AgIn₄AlSe₈ [P-42m] | DFT (PBEsol) (remark: doubtful) | hole effective mass mh* harmonically averaged over directions: 0.941 m₀
AgCdGaTe₂Se [Cc], biaxially strained by +3% in the (100) plane | LMBJ | computed band gap: 0.91 eV
triclinic tetrathiafulvalene (C₆H₄S₄), under an applied pressure of 4.5 GPa | SCAN (remark: doubtful) | electron band mass: 1.86 m₀
FeNi₅ [Cmmm] | DFT (LDA) | total magnetic moment per atom: 0.94 μB per atom
TiOCl [Pmmn] | r²SCAN+D3(BJ) | cell parameter a: 3.244 Å | lattice constant b: 3.987 Å | cell length c: 7.433 Å | calculated density: 3.431 g cm⁻³ | nearest-neighbor distance averaged over all atoms: 2.132 Å | minimum distance from Ti to its nearest neighbors: 1.996 Å; vs experiment: a = 3.38, b = 3.79, c = 8.03 Å (diffraction, on the paper's own axes), density 3.14 g/cm³ (FeOCl type, 293 K, pycnometry)
HgIn4As4S [R3m] | hybrid DFT (HSE06) | computed direct gap Eg,dir: 0.332 eV
Ag₂SnSbS₄ [P2/m] | PET-OMat-S (machine-learned potential) (remark: without LO-TO splitting) | maximum zone-center phonon frequency (no LO-TO splitting): 237 cm^-1
C8H5ClN4 [P-1], at 4.5 GPa | r²SCAN+D3(BJ) | lowest zone-centre optic mode frequency (negative when imaginary): 41.24 cm^-1